DFT results

vdW-DF-cx run on MnFe3Co2 intermetallic (No. 65), (010) facet, 11.9 Å thick film finished: calculated E_gap = 0.00 eV
HSE06 run on (100) IrSbS surface (No. 29), 9.0 Å thick film finished: calculated E_gap = 0.69 eV
HSE06 run on Sc2TiO5 (Cmcm) finished: calculated E_gap = 4.88 eV
HSE06 run on CoNi2Al4 intermetallic (No. 166), (0001) facet, 12.9 Å thick film finished: calculated E_gap = 0.00 eV
r2SCAN run on W3Mo2 intermetallic (No. 69), (010) facet, 6.7 Å thick film finished: calculated E_gap = 0.00 eV
HISS run on lithium indium selenide (LiInSe2) (No. 166), (11-20) facet, 11.7 Å thick film finished: calculated E_gap = 2.38 eV; vs measured: bulk LiInSe2 (Pna21): band gap 2.8 eV (295 K, optical absorption)
HISS run on gadolinium copper aluminum germanide (GdCuAl4Ge2) (No. 12) finished: calculated E_gap = 0.00 eV
HSE06 run on lead cadmium telluride (Pb4CdTe5) (No. 12), (100) facet, 7.7 Å thick film finished: calculated E_gap = 0.93 eV
TASK run on Ir3Zn7 (C2/m) finished: calculated E_gap = 0.00 eV
r2SCAN run on barium iridium arsenide (BaIrAs2), slab cut parallel to the (001) plane, around 11 Å in thickness, indices relative to the ordered structure's axes, outermost Ir exchanged for Co finished: calculated E_gap = 0.00 eV
r2SCAN run on Rh5Ni4 intermetallic (No. 139), (101) facet, 9.9 Å thick film finished: calculated E_gap = 0.00 eV
evGW0@PBEsol run on K3ScH4F2 (No. 2) finished: calculated E_gap = 6.78 eV
HSE06 run on indium aluminum arsenide (In2AlAs3) (No. 20), (110) facet, 5.6 Å thick film (remark: doubtful: the cells may differ in a second way, such as a distortion that only some of them made, so their differences needn't come from the stated change) finished: calculated E_gap = 0.94 eV
rSCAN run on magnesium silicide (Mg2Si) (No. 225), (311) facet, 17.2 Å thick film (remark: doubtful: the gap is so narrow that the bands may be crossed or inverted) finished: calculated E_gap = 0.10 eV; vs measured: bulk Mg2Si (Fm-3m): band gap 0.77 eV (extrapolated to 0 K)
r2SCAN run on niobium germanide (Nb5Ge) (No. 65), (010) facet, 13.5 Å thick film finished: calculated E_gap = 0.00 eV
optB88-vdW run on strontium gold nitride (Sr2AuN) (No. 160), (11-20) facet, 7.6 Å thick film (remark: doubtful: the gap is so narrow that the bands may be crossed or inverted) finished: calculated E_gap = 0.07 eV
HSE06 run on Sc2Te3 (Immm), (010) surface, 8.7 Å film finished: calculated E_gap = 1.41 eV
r2SCAN run on Sr2ZnPBi (P21/m) finished: calculated E_gap = 0.63 eV
r2SCAN run on La2Cu5PdAl intermetallic (No. 8) finished: calculated E_gap = 0.00 eV
r2SCAN run on Cd5SSe3Te (R3m) finished: calculated E_gap = 0.40 eV
HSE06 run on LaRh intermetallic (No. 11) finished: calculated E_gap = 0.00 eV
r2SCAN+D4 run on (010) Hg2Zn2STe3 surface (No. 8), 10.8 Å thick film finished: calculated E_gap = 1.24 eV
HISS run on (100) Pd8SbSe2 surface (No. 12), 7.0 Å thick film finished: calculated E_gap = 0.00 eV
GLLB-SC run on Sb4S3Se3 (No. 26), 2D sheet, 1 ML finished: calculated E_gap = 2.04 eV; vs measured: Sb4S3Se3 (alloy, Pnma): band gap 1.33 eV (nanostructure, optical absorption)